DFT results

- tavorite-type Fe(SO4)(OH) (C2/c): r²SCAN+U formation energy per atom -1.54 eV/atom
- CaZrTeO6 (P312): DFT (r2SCAN) mass density 4.78 g/cm³, energy relative to the most stable decomposition products 43 meV per atom, energy of cohesion 5.52 eV/atom
- LiMnPdF6 (P42nm): DFT (r2SCAN) maximum local moment m_max 3.24 μB, net magnetization 0.00 T, E(lowest non-FM order) − E(FM) -47 meV per magnetic atom
- Li2Cu2In (P41212): DFT (r2SCAN) average volume per atom 14.1 Å^3/atom
- ilmenite-type MnSnO3 (R-3): r²SCAN+U+rVV10 calculated E_g 1.48 eV
- Cs3MgMn2Cl9 (R3m): r²SCAN+U+rVV10 maximum local moment m_max 4.47 μB, net magnetization 0.00 T, E(lowest non-FM order) − E(FM) -12 meV per magnetic atom
- Ti-V-Mo compound TiVMo2 (F-43m): DFT (PBE) formation energy per atom -0.07 eV/atom
- Co-Rh compound Co3Rh5 (P4/mmm): DFT (r2SCAN) net spin moment 1.13 μB per atom
- ZnAl2Se4 (zinc aluminum selenide) (Amm2), compare: structure: PBE against the same structure energy with respect to the lower-energy polymorph reported for the trial (PBE) 43 meV per atom
- CsLiZn2Br6 (cesium lithium zinc bromide) (I4/mcm): DD-RSH-CAM with spin-orbit coupling calculated DD-RSH-CAM minimum direct gap minus fundamental gap 0.00 eV
- CsCl-type AgCl: DFT (r2SCAN) net spin moment 0.00 μB per atom
- BaV2H5O (I41md): DFT (r2SCAN) maximum local moment m_max 1.48 μB, net magnetization 0.00 T, E(lowest non-FM order) − E(FM) -88.5 meV per magnetic atom
- RbAuBr3 (I4/mmm): DFT (r2SCAN) average volume per atom 33.7 Å^3/atom [lab value: RbAuBr3 (C2/m): volume = 33.93 Å³/atom (diffraction)]
- Ag2CrF6 (silver chromium fluoride) (P42/mnm): r²SCAN+U net spin moment 0.22 μB per atom
- GdThO2N (P3m1): r²SCAN+rVV10 maximum local moment m_max 6.84 μB, net magnetization 0.00 T, E(lowest non-FM order) − E(FM) -1 meV per magnetic atom
- BaMn2CmO6 (P4/mmm): r²SCAN+U mass density 8.32 g/cm³, density of states at the Fermi energy 0.09 per eV per atom
- orthorhombic Mn2B (Fddd): DFT (PBE) formation energy per atom -0.39 eV/atom [lab value: Mn2B (tetragonal, I4/mcm): formation enthalpy = -91.6 kJ/mol, or -0.316 eV/atom (298 K)]
- Ta2W5C2 (tantalum tungsten carbide) (I4/mmm): DFT (r2SCAN) mass density 17.30 g/cm³, energy relative to the most stable decomposition products 57 meV per atom, energy of cohesion 8.13 eV/atom, density of states at the Fermi energy 0.52 per eV per atom
- Nb5CoAuGa (Fmmm): DFT (r2SCAN) mass density 9.83 g/cm³, energy relative to the most stable decomposition products 47 meV per atom, energy of cohesion 5.58 eV/atom, density of states at the Fermi energy 0.92 per eV per atom
- SrPb2TeO6 (Fm-3m): r²SCANh calculated minimum direct band gap 3.44 eV, mass density 7.92 g/cm³, energy relative to the most stable decomposition products 124 meV per atom
- AlOCl (P42/nmc): DFT (r2SCAN) average volume per atom 15.6 Å^3/atom [lab value: AlOCl (Pmmn): volume = 16.71 Å³/atom (diffraction)]
- Lu2SF4 (R-3m): G0W0@r²SCAN (with r²SCAN's spin-orbit coupling added) calculated direct QP gap (G₀W₀+SOC) 6.14 eV, calculated difference between the direct and fundamental band gaps (G0W0+SOC) 0.00 eV
- Cu2Mn2GeS5 (C2): DFT (r2SCAN) mass density 4.03 g/cm³, energy relative to the most stable decomposition products 19 meV per atom, energy of cohesion 3.97 eV/atom
- Y3CI3 (C2/m): DFT (r2SCAN) mass density 5.03 g/cm³, energy relative to the most stable decomposition products 48 meV per atom, energy of cohesion 4.56 eV/atom, density of states at the Fermi energy 0.20 per eV per atom
- Co3O4 (cobalt oxide) (I-4): r²SCAN+U+rVV10 average volume per atom 13.0 Å^3/atom [lab value: Co3O4 (Fd-3m): volume = 9.43 Å³/atom (301 K, diffraction)]
- Ba3BiMnF5 (barium bismuth manganese fluoride) (R-3m): DFT (r2SCAN) maximum local moment m_max 4.26 μB, net magnetization 0.00 T, E(lowest non-FM order) − E(FM) -238 meV per magnetic atom
- KCrTe2 (R-3m): DFT (r2SCAN) (remark: the magnetic order is undecided) net spin moment 0.75 μB per atom
- LiTlZnSe2 (lithium thallium zinc selenide) (P3m1): DFT (r2SCAN) net spin moment 0.00 μB per atom
- HgOs3O9 (mercury osmium oxide) (P6/mmm): DFT (r2SCAN) calculated E_g 0.00 eV
- CeB3C3 (Pm-3n): DFT (r2SCAN) calculated E_g 0.45 eV
- RaCd2As2 (radium cadmium arsenide) (P-3m1): HSEsol average volume per atom 27.7 Å^3/atom
- RhIrGa2 (Fm-3m): DFT (r2SCAN) net spin moment 0.00 μB per atom